Calculated properties

| compound | symmetry | case | functional | remark | result | measured |
|---|---|---|---|---|---|---|
| A15 Ta$_3$Sb | - | (100) face | DFT (PBEsol) | - | WF 4.01 eV | - |
| lanthanum borogermanate stillwellite | P3$_1$, #144 | - | r2SCAN meta-GGA | - | volume per atom 12.2 A^3/atom | volume = 12.23 Å³/atom (diffraction) |
| ZnGa$_2$SnP$_4$ | Pmn2$_1$, #31 | - | r2SCAN meta-GGA | - | rigidity modulus 50 GPa; elastic modulus (E) 123 GPa | - |
| orthorhombic CsRbHfO₃ | Pnma | temperature: 300 | HSE06 hybrid DFT | - | lattice thermal conductivity along the c axis at room temperature (BTE, HSE06) 0.72 W/mK | - |
| Na$_2$Pt$_2$Ge | Immm, #71 | - | r2SCAN meta-GGA | - | magnetic moment 0.00 μB per atom | - |
| TlAlGe$_2$O$_6$ | I4$_1$/a, #88 | - | r2SCAN meta-GGA | - | density 4.83 g/cm3; decomposition energy (negative if stable) 9 meV atom⁻¹; cohesive energy 5.10 eV atom⁻¹ | - |
| zeta-niobium(V) oxide | - | - | r2SCAN meta-GGA | - | rigidity modulus 64 GPa; elastic modulus (E) 162 GPa | Nb2O5 (P2/m): shear modulus = 58.5 GPa (polycrystal, 295 K, sonic resonance); Nb2O5 (phase not stated): Young's modulus = 180 GPa (298 K) |
| Bi4NiNb6Te10 | I-43m | - | r²SCAN+rVV10 | - | density 9.11 g/cm3; cohesive energy 4.18 eV atom⁻¹ | - |
| CaMgScN$_2$ | P3m1, #156 | - | r2SCAN meta-GGA | - | bulk modulus K 71 GPa | - |
| sulvanite-type Cu3VTe4 | P-43m | temperature: 300, mass of: V, mass: 181.0 | Boltzmann equation in r²SCAN+rVV10, with V's mass set to 181 | - | Tr(κ$_{ph}$)/3 at room temperature from the phonon Boltzmann equation at the r2SCAN level, with one atomic species assigned a different mass 5.78 W/mK; lattice thermal conductivity along the most conductive direction at room temperature (BTE, r2SCAN, atomic mass of one element changed) 5.78 W/mK; minimum over directions of the lattice thermal conductivity κ$_l$ at room temperature from r2SCAN Boltzmann transport with mass substitution on one element 5.78 W/mK; ratio of maximum to minimum directional lattice thermal conductivity at room temperature from the Boltzmann transport equation with r2SCAN and an altered atomic mass for one element 1.00; mean phonon thermal conductivity of the isotopically pure crystal at room temperature from the Boltzmann transport equation in r2SCAN, with the mass of one element altered 5.85 W/mK; mean phonon Γ/ω at room temperature (r2SCAN BTE, atomic mass of one species altered) 1.00 % | - |
| pyrite-type manganese diselenide | Pa$\bar{3}$, #205 | - | r2SCAN meta-GGA | - | maximum local magnetic moment 4.34 Bohr magnetons; J$_s$ 0.00 T; E(lowest non-FM order) − E(FM) -103 meV per magnetic atom | ordered moment = 5 μB (cubic, for Mn, 4.2 K); MnSe2 (P-3m1): saturation moment per atom = 1.3 μB (monolayer, film, approximate, MBE-grown on GaSe-seeded GaAs) |
| CoSb2-type rhodium diphosphide | - | - | r2SCAN meta-GGA | - | volume per atom 15.1 A^3/atom | - |
| Zr$_2$OsPtSb$_2$ | P$\bar{4}$m2, #115 | (112) face | r2SCAN meta-GGA | - | surface energy γ 1.70 J/m2 | - |
| Ru$_2$AlSi | Fm$\bar{3}$m, #225 | (311) face | r2SCAN meta-GGA | - | surface energy γ 2.72 J/m2 | - |
| stannous sulfate (SnSO$_4$) | Pnma, #62 | - | r2SCAN meta-GGA | - | magnetic moment 0.00 μB per atom | - |
| HgBe4Te2Se2 | P3m1 | temperature: 300 | r2SCAN meta-GGA | - | phonon thermal conductivity κ$_{ph}$ in the direction where it is highest, from the Boltzmann equation with r2SCAN at room temperature 14.60 W/mK; isotropic average of the lattice thermal conductivity tensor at room temperature without isotopic disorder (phonon Boltzmann equation, r2SCAN meta-GGA) 12.30 W/mK; relative weight of four-phonon processes in the scattering of heat-conducting phonons at room temperature (r2SCAN Boltzmann transport) 11.9 %; MFP below which phonons contribute 50% of κ$_{lat}$ at room temperature (r²SCAN, BTE) 41.8 nm; r2SCAN-BTE κ$_l$ ∥ a at room temperature 14.60 W/mK; lattice contribution to the thermal conductivity along b at room temperature (Boltzmann transport, r2SCAN meta-GGA) 14.60 W/mK | - |
| Rh$_4$Pd$_6$CdSi$_5$ | Pm, #6 | (100) face | DFT (PBEsol) | - | surface energy γ 1.73 J/m2 | - |
| Ga3AlO6 | R-3 | - | r2SCAN meta-GGA | - | phonon thermal conductivity κ$_{ph}$ in the direction where it is highest, from the Boltzmann equation with r2SCAN at room temperature 14.73 W/mK | - |
| Ba3VTe5 | P63/mcm | - | r2SCAN meta-GGA | - | density 5.96 g/cm3; decomposition energy (negative if stable) 55 meV atom⁻¹; cohesive energy 4.00 eV atom⁻¹; total density of states (TDOS) at E$_F$ 0.11 per eV per atom | - |
| Al$_5$BiSb$_4$ | R3m, #160 | - | DD-RSH-CAM with spin-orbit coupling | - | calculated E$_{gap}$ 1.00 eV | - |
| KUS$_2$ | R$\bar{3}$m, #166 | - | r2SCAN meta-GGA | the magnetic order is undecided | maximum local magnetic moment 2.56 Bohr magnetons; J$_s$ 0.32 T; E(lowest non-FM order) − E(FM) 1 meV per magnetic atom | - |
| LiYMgWN$_4$ | Pna2$_1$, #33 | - | r²SCAN, of the electrons alone, at long wavelengths | - | birefringence δ 0.056; refractive index 2.256 | - |
| NbCoPb | F$\bar{4}$3m, #216 | - | r2SCAN meta-GGA | - | density 10.95 g/cm3; decomposition energy (negative if stable) 121 meV atom⁻¹; cohesive energy 4.62 eV atom⁻¹ | - |
| Li$_2$BeSnTe$_4$ | I$\bar{4}$2m, #121 | (114) face | r²SCAN+rVV10 | - | surface energy γ 0.47 J/m2 | - |
| Ni$_4$SiB | Pnma, #62 | (001) face, no spin | r2SCAN meta-GGA | - | surface energy γ 2.33 J/m2 | - |
| AlWO$_4$ | Cmmm, #65 | - | r²SCAN+U | - | bulk modulus K 249 GPa | - |
| Li2TiS3 | C2/m | - | rev-vdW-DF2 | - | calculated lowest direct bandgap 0.75 eV | - |
| CdGe$_2$Se | Pmn2$_1$, #31 | - | HSE06 hybrid DFT | - | formation energy -0.26 eV atom⁻¹ | - |
| LiPtSbS$_3$ | P2$_1$2$_1$2$_1$, #19 | - | r²SCAN+rVV10 | - | formation energy -0.70 eV atom⁻¹ | - |
| Sc$_5$TiN$_6$ | C2/m, #12 | - | r²SCAN with the coupling to phonons | - | Sommerfeld constant γ from r2SCAN 5.06 mJ/(mol K²) | - |
| beta-arsenic tritelluride | R$\bar{3}$m, #166 | - | HSE06+D3 | - | magnetic moment 0.00 μB per atom | - |
| Ca2GeO4 | Cmce | - | r2SCAN meta-GGA | - | volume per atom 11.6 A^3/atom | Ca2GeO4 (Pnma): volume = 14.46 Å³/atom (295 K, diffraction) |